{"compound": "MnCu5Sb", "space_group": "P4/mmm", "method": "SevenNet-l3i5 (machine-learned potential)", "volume [Å³/atom]": 14.6}
{"compound": "HfTaAl", "space_group": "P63/mmc", "method": "PBEsol", "volume [Å³/atom]": 17.9}
{"compound": "MnAg2", "space_group": "C2/m", "method": "r2SCAN", "volume [Å³/atom]": 16.8}
{"compound": "USbBi", "space_group": "P4/nmm", "system": "+3.6% biaxial strain in the (100) plane", "method": "PBEsol", "volume [Å³/atom]": 28.1}
{"compound": "C5H5BO4", "space_group": "P21/c", "system": "-2.4% biaxial strain in the (001) plane", "lab value": "unstrained C5H5BO4 (P21/c): volume = 9.85 Å³/atom (100 K, diffraction)", "method": "HSE06+D3(BJ)", "volume [Å³/atom]": 9.6}
{"compound": "CsNa4LiBi2", "space_group": "P3m1", "method": "r2SCAN", "volume [Å³/atom]": 35.6}
{"compound": "TaNbSbO7F", "space_group": "Amm2", "method": "SevenNet-l3i5 (machine-learned potential)", "volume [Å³/atom]": 12.4}
{"compound": "Sr4ZnCdPb4O2S12", "space_group": "P-4", "method": "HSE06", "volume [Å³/atom]": 26.5}
{"compound": "Fe7Pt2Pd5", "space_group": "P4/mmm", "method": "PBEsol", "volume [Å³/atom]": 13.3}
{"compound": "As2PTe3", "space_group": "P-3m1", "method": "rev-vdW-DF2", "volume [Å³/atom]": 25.7}
{"compound": "NaBSe2", "space_group": "I-42d", "method": "PBEsol", "volume [Å³/atom]": 19.4}
{"compound": "Zr4TaGe3", "space_group": "I4/mcm", "method": "vdW-DF3-opt1", "volume [Å³/atom]": 18.5}
{"compound": "Cu2CoI4", "space_group": "Fmm2", "system": "(001) plane strained biaxially by +0.75%", "method": "r2SCAN", "volume [Å³/atom]": 31.0}
{"compound": "Sr3MoO6", "space_group": "C2/m", "system": "-0.75% uniaxial strain along [010]", "method": "HSE06", "volume [Å³/atom]": 14.7}
{"compound": "Cr2Hf2C3", "space_group": "R3m", "method": "PET-OMat-S (machine-learned potential)", "volume [Å³/atom]": 11.6}
{"compound": "D019 Ti3Sn", "space_group": "P63/mmc", "system": "+1.5% uniaxial strain along [0001]", "method": "PBEsol", "volume [Å³/atom]": 17.4}
{"compound": "Pb2CdSnS4", "space_group": "R-3m", "method": "BEEF-vdW", "volume [Å³/atom]": 25.5}
{"compound": "LaYO3", "space_group": "P-6m2", "system": "(0001) plane strained biaxially by -0.8%", "method": "HSE06", "volume [Å³/atom]": 20.2}
{"compound": "Hf7Mo", "space_group": "P4/mmm", "method": "MS0", "volume [Å³/atom]": 20.8}
{"compound": "CrAl", "space_group": "P4/nmm", "method": "r2SCAN", "volume [Å³/atom]": 12.9}
{"compound": "Y3PdIn5", "space_group": "P-62m", "system": "-0.75% uniaxial strain parallel to [1-100]", "method": "r2SCAN", "volume [Å³/atom]": 23.9}
{"compound": "Ga4AlBP6", "space_group": "P3m1", "method": "HSE06", "volume [Å³/atom]": 18.9}
{"compound": "C4N5S3", "space_group": "P-1", "system": "at a pressure of 4.5 GPa", "lab value": "C4N5S3 (P-1) at ambient pressure: volume = 14.26 Å³/atom (293 K, diffraction)", "method": "r2SCAN+D3(BJ)", "volume [Å³/atom]": 11.6}
{"compound": "Cd5Zn2S6Se", "space_group": "R3m", "method": "LDA", "volume [Å³/atom]": 22.6}